First-principles data

HISS gives Fe$_2$PtAgNi$_4$ [P4/mmm] a net magnetization of 1.35 μB per atom.

TM gives Ti$_2$CoPt$_2$CuAl$_2$ [P$\bar{4}$m2] (remark: not the ground state) a net magnetization of 0.25 μB per atom.

LDA+U predicts that MnBr$_2$Cl [Ama2] has a net magnetization of 1.00 μB per atom.

GGA-PBEsol predicts that tetrataenite (NiFe) (under +4.5% shear between [001] and [110]) has a net magnetization of 1.57 μB per atom. When unstrained Fe0.5Ni0.5 (alloy, Fm-3m) is measured, the saturation moment per atom is 1.65 μB (magnetisation).

r2SCAN+D3(BJ) gives Hf$_2$VSe$_4$Te$_2$ [C2/m] (at 1.5 gigapascals) a net magnetization of 0.17 μB per atom.

LDA predicts that FeNi$_2$Au [R$\bar{3}$m] (biaxially strained by +1.5% in the (0001) plane) has a net magnetization of 1.03 μB per atom.

r²SCAN gives La$_3$Fe$_2$O$_7$ [I4/mmm] a net magnetization of 0.71 μB per atom.

GGA-PBEsol gives GaVSe$_4$ [P$\bar{1}$] a net magnetization of 0.00 μB per atom.

GGA-PBEsol predicts that Nb$_4$CrB$_6$ [Cmmm] has a net magnetization of 0.12 μB per atom.

r²SCAN predicts that TiRhCoGe [R3m] has a net magnetization of 0.00 μB per atom.

r²SCAN predicts that Co$_2$Pt [C2/m] (up-down-up-down spin configuration) has a net magnetization of 0.00 μB per atom.

HSE gives In2VF6 [C2/m] (spins alternating (110) planes) a net magnetization of 0.00 μB per atom.

r²SCAN gives Ir2Co3PtAl2 [Pmmm] (+1% biaxial strain in the (001) plane) a net magnetization of 0.82 μB per atom.

r²SCAN gives K$_4$Co$_7$O$_{16}$ [P2$_1$] (remark: doubtful: two programs disagree under PBEsol) a net magnetization of 0.41 μB per atom.

r²SCAN gives CdMnTe$_2$ [R3m] (remark: not the ground state) a net magnetization of 1.25 μB per atom.

r²SCAN gives Co$_3$Sn$_2$AgIn$_2$ [R3m] a net magnetization of 0.40 μB per atom.